Simulation summary

Within SevenNet-l3i5 (machine-learned potential), Cd2SiO4 (I4/mmm) is found to have a volume of 11 Å³ per atom.
CsLaAl2As2 (Pm) was studied in PBEsol (remark: doubtful: it includes the strain energy of another functional's geometry), where its energy of formation equals -0.5 eV per atom.
Within PET-OMAD-S (machine-learned potential), YMo4N5 (P4/mmm) (ε_[001] = -1.5%, uniaxial) is found to have a volume of 18 Å³ per atom.
Within r2SCAN, matlockite-type SrFCl (P4/nmm) (+2.4% biaxial strain in the (001) plane) is found to have a mean electron mass of 0.55 electron masses.
CoS2O5 (C2/c) was studied in PBE+U, where its lattice constant a equals 7.658 Å, its lattice constant b equals 10.37 Å, its lattice constant c equals 6.091 Å and its β of the conventional cell equals 117.7 °.
NaFeAs (P4/nmm) (biaxially strained by -1.2% in the (001) plane) was studied in MS2, where its density of states within about 0.2 eV of the Fermi level equals 0.477 states/eV per atom.
Within r2SCAN, anatase-type ZrO2 (biaxially strained by -3% in the (110) plane) is found to have an energy relative to the unstrained cell of 14.66 meV/atom and a mean in-plane stress, positive in tension of -5.484 GPa.
Within vdW-DF2, YInB2N4 (Cm) is found to have a calculated band gap of 0.7 eV.
Within PET-OMAD-S (machine-learned potential), Pb2TeS (R-3m) is found to have a volume of 29 Å³ per atom.
Within PBE, Fe4Co3 (R3) (at 2.5 GPa) is found to have a calculated band gap of 0.0 eV.
Measurements on Ba2BiTaO6 (R-3) find a band gap of 3.2 eV (film, 40 nm, optical absorption). Ba2BiTaO6 (Pmm2) was studied in HSE06@PBE, where its calculated band gap equals 3.1 eV.
Experimentally, Sn (I41/amd) has a bulk modulus of 58.2 GPa (cast). Within PBEsol+D3(BJ), simple cubic Sn is found to have a bulk modulus of 61 GPa.